Q: What does r2SCAN give for CuAcF₆ in No. 12?
A: The computed energy band gap is 1.9 eV.

Task: estimate the PBEsol+DMFT result for Rh₃Ga in No. 139.
Answer: computed energy band gap 0.0 eV

Task: estimate the r2SCAN+SOC result for PtRu in No. 221 (at the lattice parameters of RuAl).
Answer: computed energy band gap 0.0 eV

In experiments on Zr2Ni (I4/mcm), the band gap is 0 eV (a metal, no gap).
Q: What does r2SCAN give for C16 Zr₂Ni in No. 140?
A: The computed energy band gap is 0.0 eV.

Task: estimate the HISS+SOC result for MgZr3N in Pm-3m (on the lattice of MgTi3N).
Answer: computed energy band gap 0.0 eV

Q: What does PBEsol give for Au₄RbKCs₂Se₄ in No. 44 (+1% uniaxial deformation along [100])?
A: The computed energy band gap is 1.6 eV.

In experiments on unstrained ZrS3 (monoclinic, P21/m), the optical gap is 2.17 eV (single crystal, optical transmission).
Task: estimate the rVV10 result for ZrS₃ in No. 11 (-2% uniaxial deformation along [100]).
Answer: computed energy band gap 1.1 eV

Task: estimate the BEEF-vdW result for VSn₃S₇Te in No. 156 (remark: doubtful: it relaxed to a cell whose proportions differ from the given one's by over 8%).
Answer: computed energy band gap 0.0 eV